DFT results

When a Sb atom occupying a Te lattice site (SbTe) (next to 3 Mo) in ordered W0.5Mo0.5Te2 in P-6m2, No. 187 (on 1 of 16 sublattice sites) is calculated with rev-vdW-DF2, the unit cell dimension a is 3.526 Å, the lattice parameter c is 14.00 Å, the average of the 3 shortest interatomic distances from the doping site is 2.780 Å and the relative change in mean atomic volume is -1.062 %. When the (100) face of Cd3SSeTe in Imm2, No. 44 (8.9 Å thick film) is calculated with PBEsol+D3(BJ), the EA is 4.34 eV. When HfBiZn in P4/mmm, No. 123 is calculated with GGA-PBEsol, the average volume per atom is 21.9 Å³/atom. When hexagonal gadolinium(III) oxide is calculated with GGA-PBEsol, the average volume per atom is 13.9 Å³/atom. As measured, Gd2O3 (Ia-3) has a volume of 15.70 Å³/atom (diffraction). When a 2D sheet of CdI2-type iron(II) chloride (1L) is calculated with rev-vdW-DF2, the cleavage energy is 0.24 J m⁻². We ran PET-OMat-S (machine-learned potential) on Mo3Ru3Co in R3m and found that its E_form is 0.17 eV atom⁻¹. When In substituting for Ti in cubic SrTiO3 in Pm-3m (25% In) is calculated with GGA-PBE, the theoretical maximum gap around the Fermi energy is 2.760 eV and the theoretical HOMO-LUMO gap is 0.000 eV. Experimentally, undoped SrTiO3 (cubic perovskite, Pm-3m) has a band gap of 3.2 eV. When Sc3In2GaN6 in C2, No. 5 is calculated with GGA-PBE (remark: doubtful), the average electron effective mass is 0.22 m_0. We ran GGA-PBEsol on In2GaAlO6 in R3, No. 146 and found that its ΔH_mix relative to Ga3AlO6 (R3) and In3AlO6 (R3) is 7.726 meV per atom. When TiVSi4 in F222 is calculated with GGA-PBE, the electronic DOS in a window of about ±0.4 eV centered on the Fermi energy is 0.358 states/eV per atom. When the (110) surface of Heusler VMn2Al in Fm-3m (4.1 Å film) is calculated with r²SCAN (remark: doubtful), the magnetic moment per atom is 0.92 μB/atom. When the (110) face of CsCl-type VMn (9.9 Å thick film) is calculated with LDA (remark: doubtful), the work function Φ is 5.01 eV. We ran GGA-PBEsol on the (010) face of ordered PtGe0.5Si0.5 in P2_1/m, No. 11 (7.3 Å thick film) and found that its mean NN distance is 2.397 Å, its film thickness t from the outermost nuclear positions is 5.883 Å and its minimum atomic pair distance r_min is 2.348 Å. We ran RPBE+D3 on a neutral missing Sn atom (VSn) in ordered Sn0.5Ge0.5 in Pmma, No. 51 (supercell of 32 atoms, under germanium-rich conditions) (remark: doubtful: it includes the strain energy of another functional's geometry) and found that its E_f is 1.10 eV. We ran GGA-PBE on a (001) film of NiGe (about 9 Å thick, with Si for the outermost Ge) and found that its work function Φ is 4.38 eV. When a film with its surfaces parallel to the (0001) planes of tantalum disilicide (~9 Å thick, outermost Si replaced by Al) is calculated with GGA-PBEsol, the work function Φ is 4.25 eV. We ran HSE on an In atom occupying a Sn lattice site (InSn) in vacancy-ordered double perovskite cesium hexachlorostannate(IV) (on 1 of 4 sublattice sites) and found that its theoretical maximum gap around the Fermi energy is 3.662 eV, its theoretical HOMO-LUMO gap is 0.276 eV, its total spin moment per cell is 1 Bohr magnetons and its largest on-site spin moment is 0.113 Bohr magnetons. When undoped Cs2SnCl6 (vacancy-ordered double perovskite, Fm-3m) is measured, the band gap is 3.9 eV. When a neutral missing Ru atom (VRu) (next to 8 Ga) in Ru6Ga5Al in Pmmm, No. 47 (24-site supercell) is calculated with BLYP, the electronic DOS in a window of about ±0.4 eV centered on the Fermi energy is 0.742 states/eV per atom. When SnGe2N4 in P2_1/m, No. 11 is calculated with MACE-MPA-0+D3(BJ) (machine-learned potential) (remark: without LO-TO splitting), the ω_max(Γ) is 798 cm⁻¹. When a neutral H interstitial in Cu in Fm-3m (27-atom cell, from the pure elements) is calculated with PET-OMAD-S (machine-learned potential), the E_f is 0.24 eV. We ran LDA on the (0001) surface of β-Si3N4 in P63/m (4.4 Å film) and found that its theoretical band-gap energy is 1.23 eV. In experiments on bulk Si3N4 (amorphous), the band gap is 5.0 eV (298 K). We ran GGA-PBEsol on the (11-20) face of MnFe3 in R-3m, No. 166 (7.2 Å thick film) (remark: doubtful) and found that its electronic DOS in a window of about ±0.2 eV centered on the Fermi energy is 1.781 states/eV per atom. We ran GGA-PBE on a Sb atom occupying a Si lattice site (SbSi) in thortveitite-type scandium pyrosilicate (on 1 of 6 sublattice sites) and found that its total spin moment per cell is 1 Bohr magnetons and its largest on-site spin moment is 0.202 Bohr magnetons. We ran GGA-PBE on the (010) face of PtPdSe4 in P2_1/c, No. 14 (8.9 Å thick film) and found that its EA is 4.43 eV.